PBEsol run on Pb2Rb2STe2 (C2/m) finished: shear sound speed (polycrystalline) = 0.968 km s⁻¹, θ_D from elastic constants = 94.71 K
LDA run on ILi (P-3m1) finished: V/N = 29.7 Å³ per atom [experimental value: ILi (Fm-3m): volume 27.00 Å³/atom (diffraction)]